Calculated properties

With r2SCAN+D3(BJ)-ATM, we obtain for the (010) surface of Rb2SrSn2Se4 [C2/m] (6.3 Å film) an ionisation energy of 4.53 eV. Calculations on substitutional gallium on the copper site in Rb2CuCl2Br2 [P21/c, No. 14] (site fraction 1/4) with PBEsol+D3(BJ) yield a calculated largest eigenvalue gap in the neighborhood of the Fermi level of 1.753 eV and a calculated HOMO-LUMO energy gap ΔEHL of 0.000 eV. Experiment gives undoped Rb2CuCl2Br2 (Cmce) an optical gap of 1.88 eV (powder, called the band gap by the source).